{"formula": "MoRh", "sg": "P4/mmm", "xc": "PBEsol", "N(E) within ~0.2 eV of EF [states/eV per atom]": 0.512, "average vF [10⁵ m/s]": 7.329}
{"formula": "Hg2Pb2AsP2Sb", "sg": "C2, monoclinic", "xc": "HSE06", "N(E) within ~0.2 eV of EF [states/eV per atom]": 0.034}
{"formula": "CuAl7", "sg": "P4/mmm, tetragonal", "case": "in the unit cell of AgAl7", "xc": "r2SCAN", "remark": "doubtful", "N(E) within ~0.2 eV of EF [states/eV per atom]": 0.343}
{"formula": "NbRu3", "sg": "P6_3/mmc, hexagonal", "xc": "r2SCAN+SOC", "N(E) within ~0.2 eV of EF [states/eV per atom]": 1.293}
{"formula": "TaMoPt2Al4", "sg": "Pmmm, orthorhombic", "xc": "BEEF-vdW", "N(E) within ~0.2 eV of EF [states/eV per atom]": 0.598}
{"formula": "Ba5Mg", "sg": "P-62m, hexagonal", "xc": "HSE06", "N(E) within ~0.2 eV of EF [states/eV per atom]": 0.983}
{"formula": "TaNbSi2C4", "sg": "P3m1", "case": "-4.5% biaxial strain in the (10-10) plane, other dimensions held", "xc": "HSE06", "remark": "doubtful", "N(E) within ~0.2 eV of EF [states/eV per atom]": 0.250}
{"formula": "Nb3W5", "sg": "I-4m2, tetragonal", "xc": "BEEF-vdW", "N(E) within ~0.2 eV of EF [states/eV per atom]": 0.465}
{"formula": "Ba2AgCuAs2", "sg": "P-6m2", "xc": "MS2", "N(E) within ~0.2 eV of EF [states/eV per atom]": 0.073}
{"formula": "Hf3ZrPd2", "sg": "P4mm, tetragonal", "xc": "HSE06", "N(E) within ~0.2 eV of EF [states/eV per atom]": 0.502}
{"formula": "TiCoAgCu", "sg": "P4mm, tetragonal", "case": "4 GPa", "xc": "OFR2", "N(E) within ~0.2 eV of EF [states/eV per atom]": 0.893, "average vF [10⁵ m/s]": 2.220}
{"formula": "D022 titanium trialuminide", "xc": "r2SCAN", "N(E) within ~0.2 eV of EF [states/eV per atom]": 0.406, "average vF [10⁵ m/s]": 5.007}
{"formula": "CaRuSi2", "sg": "P4/mmm, tetragonal", "xc": "optB88-vdW", "N(E) within ~0.2 eV of EF [states/eV per atom]": 0.795, "average vF [10⁵ m/s]": 2.796}
{"formula": "ScZrRuPt", "sg": "F-43m, cubic", "xc": "LDA (VWN)", "N(E) within ~0.2 eV of EF [states/eV per atom]": 0.748, "average vF [10⁵ m/s]": 4.486}
{"formula": "Sc2CoIn", "sg": "P4/mmm, tetragonal", "case": "-1.5% biaxial strain parallel to (100), zero out-of-plane strain", "xc": "v2-sregTM", "N(E) within ~0.2 eV of EF [states/eV per atom]": 0.442, "average vF [10⁵ m/s]": 4.551, "DOS spin polarization near EF [%]": 9.32, "largest atomic spin magnetic moment [μ_B]": 1.257}
{"formula": "ScNi4In", "sg": "Cmmm, orthorhombic", "xc": "r2SCAN+rVV10", "N(E) within ~0.2 eV of EF [states/eV per atom]": 0.738}
{"formula": "HfInS", "sg": "P4/nmm", "xc": "r2SCAN", "N(E) within ~0.2 eV of EF [states/eV per atom]": 0.349, "free-carrier plasma energy averaged over all directions [eV]": 4.673, "bare in-plane plasma frequency ωp,ab [eV]": 5.554, "ωp ∥ c [eV]": 1.953, "orientationally averaged ρλ figure of merit [10⁻¹⁶ Ω m²]": 17.46, "ab-plane ρ × λ [10⁻¹⁶ Ω m²]": 13.22}
{"formula": "ZnGa7", "sg": "Fm-3m, cubic", "xc": "PBEsol", "N(E) within ~0.2 eV of EF [states/eV per atom]": 0.382}
{"formula": "L12 trinickel aluminide", "case": "+1.6% (001) biaxial strain", "xc": "optB86b-vdW+SOC", "N(E) within ~0.2 eV of EF [states/eV per atom]": 0.944, "largest atomic spin magnetic moment [μ_B]": 0.235, "largest orbital moment magnitude on any atom [μ_B]": 0.015, "observed": "unstrained Ni3Al (cubic Cu3Au type (L1_2), Pm-3m): ordered moment 0.075 μB (for Ni, magnetisation)"}
{"formula": "CaNiRuGe2", "sg": "I-4m2, tetragonal", "xc": "HSE06", "N(E) within ~0.2 eV of EF [states/eV per atom]": 0.242}
{"formula": "ZnZrTa", "sg": "Cmme", "case": "on the lattice of MgZrTa", "xc": "LDA", "N(E) within ~0.2 eV of EF [states/eV per atom]": 1.093}
{"formula": "BaNi3Li2", "sg": "P6/mmm, hexagonal", "case": "in the unit cell of BaNi3Zn2", "xc": "HSE12s", "N(E) within ~0.2 eV of EF [states/eV per atom]": 0.421, "DOS spin polarization near EF [%]": -9.50, "largest atomic spin magnetic moment [μ_B]": 1.000}
{"formula": "GeSi7C2", "sg": "R3m, rhombohedral", "xc": "GFN1-xTB (tight binding)", "N(E) within ~0.2 eV of EF [states/eV per atom]": 0.065}
{"formula": "LaZnSi", "sg": "I4_1md, tetragonal", "xc": "r2SCAN+D3(BJ)-ATM+SOC", "N(E) within ~0.2 eV of EF [states/eV per atom]": 0.661}
{"formula": "Hf2ZrS4Te2", "sg": "P3m1, trigonal", "case": "2 GPa", "xc": "r2SCAN+D3(BJ)", "N(E) within ~0.2 eV of EF [states/eV per atom]": 0.211}
{"formula": "Ag2PbS2Te", "sg": "Imm2, orthorhombic", "xc": "SCAN", "N(E) within ~0.2 eV of EF [states/eV per atom]": 0.097}
{"formula": "YZrBi", "sg": "I4/mmm, tetragonal", "xc": "LDA", "N(E) within ~0.2 eV of EF [states/eV per atom]": 1.002}
{"formula": "Sc2SbS", "sg": "R-3m", "xc": "HSE06", "N(E) within ~0.2 eV of EF [states/eV per atom]": 0.379, "average vF [10⁵ m/s]": 5.743, "polycrystalline shear modulus in the Voigt-Reuss-Hill approximation [GPa]": 54.63, "E_Hill [GPa]": 135.2, "elastic stiffness coefficient c11 [GPa]": 146.6, "elastic stiffness coefficient c12 [GPa]": 39.21}
{"formula": "TaWIr6", "sg": "P-6m2, hexagonal", "xc": "r2SCAN+D3(BJ)", "N(E) within ~0.2 eV of EF [states/eV per atom]": 0.404}
{"formula": "Y2RhAgAl4", "sg": "Amm2, orthorhombic", "xc": "LDA", "N(E) within ~0.2 eV of EF [states/eV per atom]": 0.489}
{"formula": "half-Heusler ZnNiSb", "xc": "r2SCAN+rVV10", "N(E) within ~0.2 eV of EF [states/eV per atom]": 0.354, "average vF [10⁵ m/s]": 8.996}
{"formula": "W2MoSi", "sg": "Ama2, orthorhombic", "case": "in the unit cell of V2MoSi", "xc": "PBEsol", "N(E) within ~0.2 eV of EF [states/eV per atom]": 0.389}